ZrTiGe2 in Pmn21 by vdW-DF-C09 => electronic density of states near the Fermi level (within about 0.2 eV) 0.284 states/eV per atom
MoVGe₄ in P2₁/m, -3% axial strain along [100] at fixed cross-section by DFT (PBE) => electronic density of states near the Fermi level (within about 0.4 eV) 0.449 states/eV per atom, strain energy Es 11.55 meV per atom, uniaxial stress σ (positive in tension) -7.969 GPa
PdFe in Pm-3m by DFT (PBEsol) (remark: not the ground state) => density 9.998 g/cm^3, nearest-neighbor distance averaged over all atoms 2.597 Å, lattice parameter a 2.998 Å, average nearest-neighbor distance at the 8-coordinate Pd site 2.597 Å
TiNa₂O₃ in C2/c, uniaxial strain ε = +0.5% along [001] by PET-OMAD-S (machine-learned potential) => volume 11.0 Å³/atom
NbTaAg₂O₆ in R-3 by DFT (PBE) => average electron effective mass 0.45 m₀
GaInSSe in P-6m2, at a pressure of 4 GPa by MACE-MPA-0+D3(BJ) (machine-learned potential) => volume 23.3 Å³/atom
Co₃Ru₃WTa in P4mm by MACE-MPA-0 (machine-learned potential) => lowest optical-branch frequency at the BZ center (negative for an imaginary mode) 107.1 cm^-1
Ga₂TeSe, 2D sheet by DFT (r2SCAN) => reciprocal of the direction-averaged inverse hole effective mass 0.207 m₀, average in-plane Young's modulus of the sheet 70.72 N/m
PtSnSe₄, 2D sheet by DFT (PBE) => VBM depth below vacuum 5.41 eV
Si2GeSn in Pm by DFT (PBE) => volume 24.9 Å³/atom
rutile TiO₂ in P4₂/mnm by DFT (PBE) => volume 10.7 Å³/atom; vs experiment: volume = 10.39 Å³/atom (diffraction)
ZnHgAsI in P3m1 by PBE+D3(BJ) => lattice parameter a 4.227 Å, unit-cell edge length c 7.576 Å, density 6.627 g/cm^3, nearest-neighbor distance averaged over all atoms 2.617 Å
AgIn in R-3m, +2% biaxial strain in the (0001) plane by DFT (PBEsol) => lattice parameter a 3.232 Å, unit-cell edge length c 13.61 Å, density 9.013 g/cm^3, nearest-neighbor distance averaged over all atoms 2.937 Å, shortest In nearest-neighbour distance 2.937 Å, longest In bond length in the first coordination shell 3.232 Å
Zr₂MnMgO₆ in R3 by PBE+U => total magnetic moment per atom 0.00 μB/atom
RuMoSi in F-43m by DFT (PBEsol) (remark: without LO-TO splitting) => highest phonon wavenumber at q = 0 (without LO–TO splitting) 315 cm^-1
rhombohedral NbKO₃ in R3m, uniaxial strain ε = -2% along [0001] by DFT (PBE) => average transverse strain 0.361 %
Cu2InGaO4 in C2/m, +2% uniaxial strain along [001] by DFT (r2SCAN) => volume 12.4 Å³/atom
NbMo5N6 in C2/m by PET-OMat-S (machine-learned potential) => K0 334 GPa
CdHgS2 in P3m1, +2% uniaxial strain along [0001], other dimensions held by Stillinger-Weber (force field) => strain energy Es 3.532 meV per atom, uniaxial stress σ (positive in tension) 2.245 GPa
TaTiC₂ in P6₃mc by PET-MAD-S 1.6 (machine-learned potential) => volume 12.6 Å³/atom
Nb₃TaAs₂P₂ in Pmm2 by PET-OMat-S (machine-learned potential) => formation energy per atom -0.79 eV/atom
inverse spinel SnMg₂O₄ in Imma, under +4.5% shear between [010] and [001] by HSE06@PBE => calculated bandgap 4.13 eV
V₃Mn₃YGe₆ in P6mm by PET-OMat-S (machine-learned potential) => K0 136 GPa
In2GaAlN4 in Pm by DFT (PBEsol) => lattice parameter a 5.466 Å, unit-cell parameter b 3.328 Å, unit-cell edge length c 5.763 Å, density 6.057 g/cm^3, nearest-neighbor distance averaged over all atoms 1.964 Å, lattice parameter β (conventional cell) 90.04 °
ZnCdTe₂ in P-4m2, uniaxial strain ε = +0.8% along [001] by DFT (PBE) => lowest optical-branch frequency at the BZ center (negative for an imaginary mode) 46.61 cm^-1
GaAl₃Cd₂S₈ in C2, +4.5% biaxial strain parallel to (010) by DFT (r2SCAN) => volume 23.3 Å³/atom
Ba2MgCl4I2 in I4/mmm, at 0.5 GPa by DFT (PBE) => calculated bandgap 3.53 eV
antifluorite Mg2Sn in Fm-3m, on the lattice of Mg2Pb by AM05 (remark: doubtful) => electronic density of states near the Fermi level (within about 0.2 eV) 0.103 states/eV per atom
ScSrB₄C₄ in P4/m, uniaxial strain ε = -2% along [110] by DFT (PBEsol) => unit-cell edge length c 3.587 Å, density 3.677 g/cm^3, nearest-neighbor distance averaged over all atoms 1.740 Å, shortest Sc nearest-neighbour distance 2.619 Å, longest Sc bond length in the first coordination shell 2.736 Å, average transverse strain 0.479 %
MgGeN₂ in R3m, +1.5% biaxial strain parallel to (0001) by DFT (PBEsol) (remark: without LO-TO splitting) => highest phonon wavenumber at q = 0 (without LO–TO splitting) 805 cm^-1
Ca₅As₃H in P6₃/mcm, -2% biaxial strain parallel to (0001) by DFT (PBEsol) => (0001) out-of-plane strain 1.362 %
AgNiAu₂ in F-43m by DFT (LDA) (remark: doubtful) => electronic density of states near the Fermi level (within about 0.2 eV) 0.453 states/eV per atom